DFT results

compound; symmetry; case; method; remark; result; measured
Ta₈Sn intermetallic; I4/mmm, no. 139; -; BEEF-vdW; -; N(E) within ~0.2 eV of EF 1.057 states/eV per atom; -
Au8Al; I4/mmm; -; EAM (force field); -; "Voigt–Reuss–Hill shear modulus 26.29 GPa; Young's modulus E in the Hill approximation 74.53 GPa; elastic constant C11 195.5 GPa; elastic constant C12 116.1 GPa; elastic constant C13 140.9 GPa; elastic constant C33 170.2 GPa"; -
Fe₄RhPd₄ intermetallic; I4/mmm, no. 139; -; PBEsol; -; wavenumber of the lowest-lying optical phonon at the Brillouin zone centre (negative if imaginary) -65.69 cm-1; -
TlCuSe; P4/nmm; neutral Se-on-Tl antisite, 24-atom cell; LC-ωPBE; -; "theoretical largest spacing between adjacent energy levels near the Fermi level 2.408 eV; theoretical highest occupied to lowest unoccupied eigenvalue gap 0.000 eV"; TlCuSe (P4/nmm): band gap 0.56 eV (polycrystal, doped, Arrhenius fit of Hall carrier density)
MoIr intermetallic; P4/mmm, no. 123; (110) slab, slab thickness = 7.7 Å; PBEsol; -; surface energy per unit area 3.5 J/m2; -
Pd₁₂Au₃Sb (palladium gold antimonide); P4/mmm, no. 123; neutral antisite antimony on the palladium sublattice (SbPd) (site 3 of 5), cell size N_atoms = 32; r2SCAN; -; "average outward relaxation of the first-neighbor shell around the defect 0.002 angstrom; largest displacement of a host atom 0.040 angstrom"; -
BiSb₃Se₄Te₂; Cm, no. 8; 2D sheet, 1L nanosheet; r2SCAN+D3(BJ)-ATM; -; enthalpy of formation -0.2 eV per atom; -
ordered In₁.₅Ga₀.₅NAs(010); Cm, no. 8; slab thickness = 5.7 Å; EV93; -; ionization potential 4.6 eV; -
Ti₅CrN₆ (titanium chromium nitride); C2/m, no. 12; -; PBEsol; not the ground state; "N(E) within ~0.4 eV of EF 0.505 states/eV per atom; spin polarization ratio near the Fermi energy 13.46 %; max. atomic spin moment ms 1.767 μB"; -
IrCo5; Cm; (010) surface, 5.1 Å film; HSE06; doubtful: it includes the strain energy of another functional's geometry; surface energy per unit area 1.9 J/m2; -
CdI2; R-3m; sheet, 3 layers; r2SCAN+D3(BJ)-ATM; -; energy of cleavage 0.2 J/m2; -
wolframite-type gallium niobate(001); -; slab thickness = 7.4 Å; r2SCAN+D3(BJ)-ATM; -; EA 4.0 eV; -
SrNi₂In₂ intermetallic; C2/m, no. 12; (110) slab, slab thickness = 11.4 Å; PBEsol; -; N(E) within ~0.2 eV of EF 0.707 states/eV per atom; -
Fe4Ir3Ni; C2/m; Os substituting for Fe, 1 in 16; PBEsol; not the ground state; "cell length a 5.207 angstrom; lattice parameter b 5.205 angstrom; lattice constant c 7.683 angstrom; average bond length at the dopant site (12 nearest neighbors) 2.599 angstrom; ΔV_atom/V_atom 1.031 %"; -
HfSnSe₂Te₂(100); C2/m, no. 12; slab thickness = 12.4 Å; MACE-MPA-0 (machine-learned potential); -; surface energy per unit area 0.0 J/m2; -
In₄NAs₃; Amm2, no. 38; neutral vacant arsenic site (VAs) (site 2 of 2), cell size N_atoms = 32; PBEsol; -; N(E) within ~0.4 eV of EF 0.137 states/eV per atom; -
Hf₄ZrC₄ (hafnium zirconium carbide); I4/m, no. 87; -; r2SCAN; -; N(E) within ~0.4 eV of EF 0.260 states/eV per atom; -
chalcopyrite zinc germanium phosphide; -; -; AM05; -; "theoretical largest spacing between adjacent energy levels near the Fermi level 1.170 eV; theoretical highest occupied to lowest unoccupied eigenvalue gap 1.170 eV"; band gap 2.2 eV (chalcopyrite, 0 K, direct)
In₂Ga₄As₅Sb; C2, no. 5; substitutional phosphorus on the arsenic site (PAs) (site 1 of 3), 1 out of 10; WC; -; theoretical highest occupied to lowest unoccupied eigenvalue gap 0.015 eV; -
Ge₃SiC(010); Cm, no. 8; slab thickness = 7.3 Å; optB88-vdW; -; EA 4.6 eV; -
ordered Ga₀.₅Al₀.₅As; Cm, no. 8; neutral vacant aluminum site (VAl), cell size N_atoms = 40; HSE06; -; N(E) within ~0.4 eV of EF 0.343 states/eV per atom; -
Sn6Ge5Si; P3m1; neutral Sn vacancy (site 6 of 6), 36-atom cell; LAK; -; N(E) within ~0.4 eV of EF 0.182 states/eV per atom; -
Hf4NbS10; C2/m; sheet, 1 layer; HSE06+D3(BJ); -; N(E) within ~0.2 eV of EF 0.146 states/eV per atom; -
In₂AlF₆ (indium aluminum fluoride); C2/m, no. 12; (010) slab, slab thickness = 7.2 Å; LDA; doubtful: it includes the strain energy of another functional's geometry; surface energy per unit area 0.3 J/m2; -